Task: estimate the DFT (LDA) result for tetragonal Ag1 Au1 O8 Re2 [I-4] (remark: doubtful).
Answer: hole mass (harmonic mean over directions) 2.196 m_e

Q: What does PET-OMAD-S (machine-learned potential) give for orthorhombic Ga2 S3 [Imm2] (P = 6 GPa)?
A: The volume is 19 Å³/atom.
Experimentally, Ga2 S3 (Cc) at ambient pressure has a volume of 21.34 Å³/atom (294 K, diffraction).

Task: estimate the DFT (LDA) result for cubic Co1 Cu1 In1 Ni1 [F-43m].
Answer: lattice constant a 5.827 Å, density 9.937 g/cm³ and mean distance to the nearest neighbour 2.523 Å

Q: What does DFT-PBE give for monoclinic Br1 Mn2 P1 [Cm] (under uniaxial strain of +2% in the [100] direction)?
A: The net moment is 0.0 μB/atom.

Q: What does DFT-PBEsol give for a 2D sheet of As1 Ga1 P2 (uniaxial Δa/a_0 = +1.5%, with a the shortest lattice vector) (remark: doubtful)?
A: The electron affinity is 5.2 eV.

Task: estimate the DFT-PBE result for Co3NiSi8 [Cmmm] (at 16 GPa).
Answer: density of states within about 0.4 eV of the Fermi level 0.253 states/eV per atom

Q: What does DFT-PBEsol give for Ag3CuCo2Sn2 [Amm2] (+1.5% uniaxial strain along [100])?
A: The lattice constant a is 4.571 Å, the lattice constant b is 5.671 Å, the lattice constant c is 9.697 Å, the density is 9.809 g/cm³, the mean distance to the nearest neighbour is 2.642 Å and the shortest distance from Co to its first shell of neighbours is 2.397 Å.

Task: estimate the PET-MAD-S 1.6+D3(BJ) (machine-learned potential) result for Rb2Ca2Cl5Br [Cmmm].
Answer: shear modulus (Hill average) 13.59 GPa, Young's modulus (Hill average) 34.79 GPa, Poisson's ratio (Hill average) 0.280, longitudinal speed of sound in a polycrystal 4.062 km/s, transverse speed of sound in a polycrystal 2.247 km/s and elastic Debye temperature 236.4 K

Task: estimate the DFT (LDA) result for trigonal Al1 As3 B2 [P-3m1] (P = 1.5 GPa).
Answer: density of states within about 0.4 eV of the Fermi level 0.333 states/eV per atom

Q: What does DFT-PBEsol give for monoclinic Nb3 W4 [C2/m]?
A: The mean distance from the Nb site to its 8 nearest neighbours is 2.770 Å.

Task: estimate the DFT-PBEsol result for tetragonal Nb1 O4 Sc1 [P-4m2].
Answer: calculated band gap 1.8 eV
As measured, Nb1 O4 Sc1 (monoclinic wolframite-type, P2/c) has a band gap of 4.8 eV (powder, UV-vis diffuse reflectance).

Task: estimate the DFT-PBE result for monoclinic Al1 Cu1 O8 W2 [C2/c] (remark: doubtful).
Answer: mean electronic relative permittivity 9.015 and long-wavelength refractive index (mean over directions) 3.002

Q: What does DFT-PBEsol give for trigonal C3 Hf2 Ta1 [P-3m1]?
A: The volume is 12 Å³/atom.

Q: What does DFT-PBEsol give for a 2D sheet of Mo1 O3?
A: The hole mass (harmonic mean over directions) is 1.182 m_e.

Q: What does DFT-PBEsol give for orthorhombic Hf1 Mg1 O5 Ti1 [Amm2]?
A: The longest distance from Ti to its first shell of neighbours is 2.170 Å.

Q: What does DFT-PBEsol give for monoclinic Al2 Ga1 In1 O6 [Cm] (biaxial ε_∥ = +4.5%, (100) plane)?
A: The lattice constant a is 11.89 Å, the lattice constant b is 3.225 Å, the lattice constant c is 6.107 Å, the density is 4.908 g/cm³, the mean distance to the nearest neighbour is 1.852 Å and the shortest distance from Al to its first shell of neighbours is 1.779 Å.

Task: estimate the DFT-r2SCAN result for a 2D sheet of Lu1 S2 Se2 Ta1 (remark: doubtful).
Answer: electron affinity 5.9 eV

Task: estimate the DFT-r2SCAN result for hexagonal Na2 Pb1 Sn1 [P63/mmc].
Answer: energy of formation -0.2 eV/atom

Q: What does DFT-PBEsol give for pyrochlore Lu2Ge2O7 [Fd-3m]?
A: The bulk modulus is 214 GPa.

Q: What does MS2 give for hexagonal Nb1 Si1 W1 [P-62m]?
A: The density of states within about 0.2 eV of the Fermi level is 0.363 states/eV per atom.

Task: estimate the DFT (LDA) result for hexagonal Ga1 In1 S1 Se1 [P-6m2] (under uniaxial strain of -1% in the [0001] direction).
Answer: energy relative to the unstrained cell 0.420 meV/atom and uniaxial stress, positive in tension -0.404 GPa

Q: What does PET-MAD-S 1.6+D3(BJ) (machine-learned potential) give for monoclinic Al1 In1 N8 Y6 [C2/m]?
A: The volume is 13 Å³/atom.

Q: What does GFN1-xTB (tight binding) give for rhombohedral Ge3 Si1 [R3m]?
A: The lowest optical phonon at the zone centre (negative if imaginary) is 57.33 cm⁻¹.

Task: estimate the MACE-MPA-0 (machine-learned potential) result for hexagonal C2 Si1 V1 [P63mc] (under uniaxial strain of -2.25% in the [1-100] direction, other dimensions fixed).
Answer: energy relative to the unstrained cell 5.392 meV/atom and uniaxial stress, positive in tension -6.825 GPa

Q: What does DFT-PBEsol give for cubic Ba1 O6 Sr1 Ti2 [Fm-3m] (biaxial ε_∥ = +2.4%, (001) plane)?
A: The density is 5.482 g/cm³, the mean distance to the nearest neighbour is 2.142 Å, the shortest distance from Ba to its first shell of neighbours is 2.798 Å, the longest distance from Ba to its first shell of neighbours is 2.851 Å and the strain normal to the (001) plane is -1.455 %.

Task: estimate the SevenNet-l3i5 (machine-learned potential) result for tetragonal Hf1 Nb1 Si3 Ta1 [I4mm].
Answer: volume 18 Å³/atom

Task: estimate the DFT-PBEsol result for orthorhombic Sb2 Se6 W1 [Aea2].
Answer: volume 26 Å³/atom

Task: estimate the DFT-r2SCAN result for orthorhombic Li1 Nb1 O8 V2 [Pmmn].
Answer: largest spin moment on one atom 0.000 μB

Task: estimate the LDA+SOC result for zinc-blende CdS (P = 4 GPa).
Answer: hole mass (harmonic mean over directions) 0.265 m_e
In the lab, CdS (wurtzite, P63mc) at ambient pressure shows a hole mass of 0.8 m_e.

Q: What does DFT-PBEsol give for cubic Nb1 Ta1 [Pm-3m] (remark: without LO-TO splitting)?
A: The top optical phonon is 198 cm-1.

Q: What does DFT-PBEsol give for LaH2F [P6/mmm] (-3% uniaxial strain along [11-20])?
A: The lowest optical phonon at the zone centre (negative if imaginary) is 43.73 cm⁻¹ and the mean electronic relative permittivity is 3.994.

Task: estimate the PBE+D3(BJ) result for TaMoN2Br2 [P-6m2].
Answer: density of states within about 0.2 eV of the Fermi level 0.481 states/eV per atom